DFT results

compound; space group; case; measured; functional; remark; result
HfZrSe3Te; P3m1; +0.5% biaxial strain in the (0001) plane; -; r2SCAN+D3(BJ); -; computed E_g 0.00 eV
3C-SiC; F-43m; -; formation enthalpy = -65.3 kJ/mol, or -0.338 eV/atom (β, cubic, 298 K); PBE+D4; -; formation energy per atom -0.33 eV/atom
AsNiO3; R-3c, rhombohedral; -; -; PBE; not the ground state; "average DOS within approximately ±0.2 eV of the Fermi level 0.353 states/eV per atom; spin polarization near the Fermi level -54.60 %; maximum local spin moment 1.309 μB"
PbCdS2; Cm, monoclinic; -; -; vdW-DF-cx; -; average DOS within approximately ±0.2 eV of the Fermi level 0.080 states/eV per atom
MoC (molybdenum monocarbide); P6_3/mmc, hexagonal; same cell size and shape as MoN; -; AM05; -; average DOS within approximately ±0.4 eV of the Fermi level 0.348 states/eV per atom
Ga2NAs; P3m1; +1% uniaxial strain along [11-20]; -; PBE; -; atomic volume 17.5 A^3/atom
TiN (titanium mononitride); -; +2% biaxial strain parallel to (001); -; PBE; -; "average DOS within approximately ±0.2 eV of the Fermi level 0.447 states/eV per atom; average v_F 6.735 10⁵ m/s; strain energy 13.85 meV/atom; avg. in-plane stress (+ = tension) 11.67 GPa"
L12 SnNi3; Pm-3m, cubic; -; -; MACE-MPA-0 (machine-learned potential); -; bulk modulus 170 GPa
MnTe (manganese(II) telluride); Fm-3m, cubic; +1% biaxial strain parallel to (111); -; PBE; "not the ground state; doubtful: it includes the strain energy of another functional's geometry"; strain energy -4.390 meV/atom
GeSSe; P-3m1; -; -; LDA; -; atomic volume 20.1 A^3/atom
MgTlVO4; Pnma, orthorhombic; -; -; PBE+U; -; formation energy per atom -2.24 eV/atom
CuPt-ordered In2AsSb; R3m, rhombohedral; -; -; PBE; -; "a-axis length 4.537 Å; c 22.25 Å; theoretical density 5.356 g/cm3; average nearest-neighbor distance ⟨d_NN⟩ 2.731 Å"
CsAuBr2Cl; Cm, monoclinic; +2% biaxial strain parallel to (100); -; PET-OMat-S+D3(BJ) (machine-learned potential); -; "strain energy 2.016 meV/atom; avg. in-plane stress (+ = tension) 0.480 GPa"
Li4AuCuSb2; R3m; +1% biaxial strain in the (0001) plane; -; mBJ; -; computed E_g 0.30 eV
In2Ga2AlN5; Imm2, orthorhombic; -; -; PBEsol; -; longest Al bond length in the first coordination shell 1.917 Å
Hf2Zr2NbC3N2; Imm2, orthorhombic; -1.5% biaxial strain parallel to (100); -; r²SCAN; -; "a-axis length 3.285 Å; unit-cell parameter b 4.501 Å; c 15.98 Å; theoretical density 9.786 g/cm3; average nearest-neighbor distance ⟨d_NN⟩ 2.250 Å; shortest N nearest-neighbour distance 2.251 Å"
B3AlP4; P-4m2, tetragonal; -; -; RPBE; -; computed E_g 0.48 eV
Li2TaNbO6; R3, rhombohedral; -; -; PBE; -; directionally averaged hole effective mass (harmonic mean) 1.831 mₑ
CoPtPdNi; Cmmm, orthorhombic; [001] axis strained uniaxially by +1%; -; PBE; -; atomic volume 13.5 A^3/atom
wurtzite zinc telluride; P6_3mc, hexagonal; -; ZnTe (P63mc): band gap = 2.3 eV (nanostructure, micro-photoluminescence of single nanowires at room temperature); PBEsol; -; computed minimum direct energy gap 1.266 eV
Zn2SSe; P3m1, trigonal; -1% biaxial strain parallel to (0001); -; LDA; -; computed minimum direct energy gap 1.630 eV
antiperovskite Cr3PtN; -; spin-restricted; Cr3PtN (Pm-3m): a = 3.879 Å (experimental column of Table 9.1); PBE; -; "a-axis length 3.835 Å; theoretical density 10.74 g/cm3; average nearest-neighbor distance ⟨d_NN⟩ 2.077 Å"
Ta2SSe3; P3m1, trigonal; -; -; PBE+D3(BJ); -; average DOS within approximately ±0.2 eV of the Fermi level 0.769 states/eV per atom
La2RuAlO6; I4/m, tetragonal; +1% biaxial strain parallel to (001); -; PBEsol; -; "average DOS within approximately ±0.2 eV of the Fermi level 0.420 states/eV per atom; spin polarization near the Fermi level -84.56 %; maximum local spin moment 0.539 μB; strain energy 2.282 meV/atom; avg. in-plane stress (+ = tension) 3.167 GPa"